First-principles data

With r2SCAN meta-GGA, we obtain for ScPd2Cd (space group Fm-3m) a lattice parameter along the a axis of 6.521 Å, a density ρ of 8.866 g cm⁻³ and an average nearest-neighbor distance of 2.824 Å. With r2SCAN+rVV10, we obtain for monoclinic Cd1 Cl2 O2 Sn2 (space group #12) a lattice parameter along the a axis of 12.55 Å, a cell parameter along the b axis of 3.650 Å, a lattice constant c of 7.990 Å, a density ρ of 5.090 g cm⁻³, an average nearest-neighbor distance of 2.319 Å and an interaxial angle β in the conventional cell of 126.2 °. Calculations on FeRh2S4 (space group P-1) (+2% uniaxial strain along [001]) with DFT (PBEsol) yield a lattice parameter along the a axis of 3.408 Å, a cell parameter along the b axis of 5.986 Å, a lattice constant c of 6.118 Å, a density ρ of 6.256 g cm⁻³, an average nearest-neighbor distance of 2.296 Å and a min. S–1NN distance of 2.296 Å. Calculations on wurtzite cadmium selenide (space group #186) (under uniaxial strain of +2.4% in the [1-100] direction) with HSE06 hybrid DFT yield a lattice parameter along the a axis of 4.415 Å, a lattice constant c of 7.046 Å, a density ρ of 5.440 g cm⁻³, an average nearest-neighbor distance of 2.665 Å, a min. Cd–1NN distance of 2.665 Å and a longest Cd–X distance (X = first-shell neighbor) of 2.676 Å. In the lab, unstrained CdSe (P63mc) shows a density of 5.653 g/cm³. In the lab, unstrained CdSe (wurtzite, P63mc) shows a = 4.3, c = 7.01 Å (300 K). With DFT (PBEsol), we obtain for rhombohedral Gd1 Na1 Se2 (space group #166) a lattice parameter along the a axis of 4.133 Å, a lattice constant c of 20.63 Å, a density ρ of 5.521 g cm⁻³ and an average nearest-neighbor distance of 2.906 Å. When it is measured, a = 4.166, c = 20.82 Å (α-NaFeO2 type, hexagonal axes). Calculations on tetragonal Co2 Rh1 Sc3 (space group #123) with DFT (PBEsol) yield a lattice parameter along the a axis of 3.119 Å, a lattice constant c of 9.325 Å, a density ρ of 6.510 g cm⁻³ and an average nearest-neighbor distance of 2.685 Å. Calculations on orthorhombic Ir1 Mn1 O4 (space group #26) with rVV10 yield a lattice parameter along the a axis of 3.052 Å, a cell parameter along the b axis of 5.225 Å, a lattice constant c of 8.615 Å, a density ρ of 7.523 g cm⁻³, an average nearest-neighbor distance of 1.959 Å and a minimum nearest-neighbour distance for Ir of 2.025 Å. Calculations on ZrSnS2Se2 (space group Cm) (-3% biaxial strain in the (010) plane) with r2SCAN meta-GGA yield a lattice parameter along the a axis of 12.74 Å, a cell parameter along the b axis of 7.716 Å, a lattice constant c of 7.284 Å, a density ρ of 4.864 g cm⁻³, an average nearest-neighbor distance of 2.576 Å and a min. Sn–1NN distance of 2.615 Å. With HSE06 hybrid DFT, we obtain for rhombohedral Al3 As1 In2 P4 (space group #160) (ε_biax = -1.6% in the (0001) plane) a lattice parameter along the a axis of 3.949 Å, a lattice constant c of 49.82 Å, a density ρ of 3.772 g cm⁻³, an average nearest-neighbor distance of 2.411 Å, a min. In–1NN distance of 2.485 Å and a longest In–X distance (X = first-shell neighbor) of 2.551 Å. Calculations on tetragonal Ba2 O1 Te1 (space group #129) with HSE06 hybrid DFT yield a lattice parameter along the a axis of 5.059 Å, a lattice constant c of 10.04 Å, a density ρ of 5.404 g cm⁻³ and a longest Ba–X distance (X = first-shell neighbor) of 2.681 Å. Measurements on it find a = 5.034, c = 9.944 Å (single crystal, 200 K, single-crystal X-ray diffraction). With r2SCAN meta-GGA, we obtain for Pt2Si3 (space group P63/mmc) a lattice parameter along the a axis of 3.910 Å, a lattice constant c of 12.02 Å, a density ρ of 9.905 g cm⁻³ and an average nearest-neighbor distance of 2.463 Å. Experimentally, Pt2Si3 (P63/mmc) has a = 3.841, c = 11.924 Å (film, X-ray diffraction). Calculations on tetragonal Au1 Cl6 Cu1 K2 (space group #139) with HSE06 hybrid DFT yield a lattice parameter along the a axis of 7.178 Å, a lattice constant c of 10.70 Å, a density ρ of 3.322 g cm⁻³, an average nearest-neighbor distance of 2.530 Å, a min. K–1NN distance of 3.625 Å and a longest K–X distance (X = first-shell neighbor) of 3.694 Å.